[OFR2] orthorhombic Ta₂NbSi [Ama2]: volume = 16.4 Å³/atom
[r2SCAN+rVV10+SOC] FrCsAgGaCl6 [F-43m]: volume = 26.7 Å³/atom
[optB88-vdW] tetragonal Na₂BaSrAs₂ [P-4m2]: volume = 33.1 Å³/atom
[BEEF-vdW] hexagonal SrPt₂Au₃ [P6/mmm]: volume = 21.4 Å³/atom
[r2SCAN meta-GGA] ScSi2 [P6/mmm]: volume = 16.9 Å³/atom; vs experimental value: volume = 14.97 Å³/atom (diffraction)
[HSE06 hybrid DFT] tetragonal TaIrNiZn [I-4m2]: volume = 13.9 Å³/atom
[PET-OMAD-S (machine-learned potential)] rhombohedral TaNb₂B₆ [R-3m]: volume = 9.1 Å³/atom
[DFT (PBEsol)] orthorhombic Bi₂GeO₅ [Cmc2₁], (001) in-plane biaxial strain of +2%: volume = 14.9 Å³/atom; vs experimental value: unstrained Bi2GeO5 (Cmc21): volume = 14.46 Å³/atom (diffraction)